Task: estimate the HSE06 hybrid DFT result for the (100) surface of EuC2 in I4/mmm (9.5 Å film).
Answer: computed electronic band gap 0.00 eV

Task: estimate the HSE06 hybrid DFT result for the (110) surface of W2Rh3Zn in P4/mmm (3.9 Å film).
Answer: computed electronic band gap 0.00 eV

Task: estimate the DFT (PBEsol) result for the (010) facet of Tl3SeF in P2_1/m (slab thickness = 4.2 Å).
Answer: computed electronic band gap 1.84 eV

Task: estimate the HSE06 hybrid DFT result for a (11-20) thin film of Zr4GeC2As (around 8 angstroms thick, outermost zirconium swapped out for hafnium).
Answer: computed electronic band gap 0.00 eV

Task: estimate the DFT (PBEsol) result for the (001) facet of RhGa4 in P-42_1c (slab thickness = 13.0 Å).
Answer: computed electronic band gap 0.00 eV

Task: estimate the HSE12s result for ordered MoSe1.5Te0.5 in P2/m.
Answer: computed electronic band gap 1.13 eV
When MoSe1.5Te0.5 (alloy, P63/mmc) is measured, the optical gap is 1.42 eV (1 layer, photoluminescence peak).

Task: estimate the GLLB-SC result for a 2D form of ordered GeS0.5Se0.5 in Pmc2_1 (4-layer slab).
Answer: computed electronic band gap 1.45 eV
As measured, bulk GeS0.5Se0.5 (alloy, Pnma) has a band gap of 1.38 eV (polarised absorption and photoreflectance).

Q: What does HSE06 hybrid DFT give for the (100) surface of TiAl3N4 in I4/mmm (10.3 Å film)?
A: The computed electronic band gap is 0.00 eV.